First-principles data

Formula  Symmetry  Case  experiment  Theory  Cell volume per atom [Å3/atom]
wurtzite BP  -  (112̄0)-plane biaxial strain: -3.6%  unstrained BP (F-43m): volume 11.68 Å³/atom (diffraction)  GFN1-xTB (tight binding)  11.3
TaRuSb  F-43m  -  -  LDA  18.8
zinc-blende AlP  F4̄3m, no. 216  -  -  GFN1-xTB (tight binding)  21.5
wurtzite ZnO  P63mc  -  volume 11.80 Å³/atom (diffraction)  r2SCAN+rVV10  11.8
V₂AlC MAX phase  -  -  -  PBEsol  11.7
tetragonal PbTiO₃  -  -  volume 12.63 Å³/atom (diffraction)  PET-MAD-S 1.6 (machine-learned potential)  13.1
GaBNAs  P6̄m2, no. 187  (0001)-plane biaxial strain: +1%  -  PET-OMAD-S+D3(BJ) (machine-learned potential)  15.4
ordered Ge₀.₂₅Si₀.₇₅  P3m1, no. 156  (0001)-plane biaxial strain: -1.6%  -  AM05  20.2